Calculated properties

We ran HSE on KNaMgGeO4 (I-4) and found that its formation energy is -2.06 eV per atom.

We ran GGA-PBEsol on rutile TiO2 (P42/mnm, No. 136) and found that its computed least direct gap is 1.87 eV. Experimentally, it has a smallest direct gap of 3.2 eV (rutile).

When CaSc2TeO7 (Cmcm, No. 63) is calculated with r²SCAN, the bulk modulus is 157 GPa.

We ran HSE on NaInGeSe4 (Pnma, No. 62) and found that its computed band gap is 2.28 eV.

We ran r²SCAN on Al2WO6 (P-31m) and found that its density is 6.63 g/cm³, its energy above competing phases is 32 meV/atom and its cohesive energy is 6.40 eV/atom.

When the rubidium scandium hafnium nitride RbSc2Hf5N8 (R-3m, No. 166) is calculated with DFT-LDA, the computed band gap is 0.00 eV.

We ran r²SCAN on the niobium vanadium sulfide Nb2VS4 (P21/m, No. 11) and found that its density is 4.52 g/cm³, its energy above competing phases is 73 meV/atom, its cohesive energy is 5.48 eV/atom and its states at Fermi level is 0.51 per eV per atom.

When Li4Ca3AlPN6 (P2/m, No. 10) is calculated with r²SCAN, the volume is 11.5 Å³ per atom.

We ran r²SCAN on the zinc tin tantalum oxide Zn2Sn3Ta2O13 (P-1, No. 2) and found that its bulk modulus is 184 GPa.

When C12As4N12BrF31 (P1) is calculated with HSE06+D3, the computed least direct gap is 4.93 eV and the density is 2.51 g/cm³.

When the (103) surface of Mn2RuIr3 (P4/mmm) is calculated with r²SCAN, the surface energy is 2.40 J/m².

When α′-P4Se3 is calculated with r2SCAN+rVV10, the magnetic moment is 0.00 μB per atom.

When SrHf8C2N8 (P2/m, No. 10) is calculated with r²SCAN, the volume is 13.4 Å³ per atom.

When the (100) face of Zn-Al compound Zn2Al (I4/mmm, No. 139) (slab: large) is calculated with BEEF-vdW, on RPBE's structures (remark: relaxed again to a volume 8% larger than its try's), the adsorption energy of Cl by BEEF-vdW is -1.43 eV, the adsorption energy of OH by BEEF-vdW is -1.36 eV and the adsorption energy of Cl less that of OH by BEEF-vdW is -0.07 eV.

We ran r²SCAN on the iridium mercury tin antimonide Ir9HgSn8Sb2 (P-3m1, No. 164) and found that its volume is 20.3 Å³ per atom.

We ran r²SCAN on the calcium hafnium nitride CaHf3N4 (R-3m, No. 166) and found that its formation energy is -1.86 eV per atom.

When TlAgZn7Be7S16 (Cm, No. 8) is calculated with r2SCANh, the magnetic moment is 0.00 μB per atom.

We ran r2SCAN+rVV10 on PbCl4 (C2/c) and found that its volume is 29.5 Å³ per atom. Experiment gives it a volume of 30.40 Å³/atom (150 K, diffraction).

We ran GGA-PBEsol on the Cs-Li-Au compound CsLi2Au4 (P4/mmm, No. 123) and found that its bulk modulus is 53 GPa.

When Sr2Pa2O7 (P21) is calculated with HSE, the computed least direct gap is 4.38 eV.

We ran r2SCAN+rVV10 on Ba6Hf3S13 (P2) and found that its volume is 27.1 Å³ per atom.

We ran HSE on BiIF2 (P-3m1, No. 164) and found that its computed band gap is 1.58 eV.

When the Sr-Sn compound Sr3Sn5 (Cmcm, No. 63) is calculated with r²SCAN, the volume is 31.8 Å³ per atom. Experimentally, it has a volume of 30.90 Å³/atom (diffraction).

We ran HSE06+D3 on the cesium magnesium zinc antimonide Cs3Mg2ZnSb3 (Pmmn, No. 59) and found that its volume is 32.5 Å³ per atom.